HSE06+D3 gives C4H5BrClN3 (P-1) a lattice constant a of 5.887 Å, a lattice constant b of 7.332 Å, a lattice constant c of 8.434 Å, a density of 2.038 g/cm³, a mean distance to the nearest neighbour of 1.236 Å and a shortest distance from Br to its first shell of neighbours of 1.869 Å. r2SCAN predicts that PtPd4Cu3 (Pmmm) (at the lattice parameters of PtAu4Cu3) has a mean distance to the nearest neighbour of 2.729 Å and a mean distance from the Pd site to its 12 nearest neighbours of 2.775 Å. PET-MAD-S 1.6 (machine-learned potential) gives MgCu2O3 (Pmmn) (+1.5% [100]/[001] shear strain) an energy relative to the unstrained cell of 0.430 meV/atom and a shear stress of 0.913 GPa. r2SCAN predicts that W2CoPt2Si4 (P3m1) (at the lattice parameters of W2CoNi2Si4) has a computed band gap of 0.00 eV. r2SCAN gives La3CrReO9 (P-1) a largest spin moment on one atom of 2.640 μB. PBEsol predicts that Zn4Si3GeO12 (P-1) (pressurized to 10 GPa) has a computed band gap of 3.61 eV. Measurements on C26H8F4N4S2 (P21/c) find a = 7.961, b = 7.08, c = 19.113 Å (single crystal, 294 K, single-crystal X-ray diffraction, on the paper's own axes). HSE06+D3 gives C26H8F4N4S2 (P2_1/c) (pressurized to 0.5 GPa) a lattice constant a of 7.832 Å, a lattice constant b of 6.979 Å, a lattice constant c of 18.69 Å, a density of 1.700 g/cm³, a mean distance to the nearest neighbour of 1.238 Å and a shortest distance from N to its first shell of neighbours of 1.155 Å. LDA gives InScN2 (P-3m1) (ordering with P-3m1 symmetry, 25% of pairs unlike) a computed band gap of 0.82 eV. PET-OMat-S (machine-learned potential) gives Sc2NbSb (P4/mmm) a volume of 21.3 Å³/atom. MS1 predicts that Pd6Te5S (R32) has a volume of 20.3 Å³/atom. r²SCAN+rVV10 predicts that Mn2CoS2O4 (Cm) has a net magnetic moment of 0.72 μB/atom. revTPSS predicts that Ti6Bi2P (P-62m) has a density of states within about 0.2 eV of the Fermi level of 0.891 states/eV per atom. r2SCAN predicts that BaCaPH (P6_3mc) has an elastic Debye temperature of 255.0 K. MACE-MPA-0 (machine-learned potential) predicts that ScInAl2N4 (Cmmm) (remark: without LO-TO splitting) has a highest zone-center phonon frequency of 688 cm-1. MGGAC predicts that Cd2Hg3S2Te3 (Cm) has a computed band gap of 0.57 eV. vdW-DF2 gives SrPdFeAl5 (Imm2) a net magnetic moment of 0.18 μB/atom.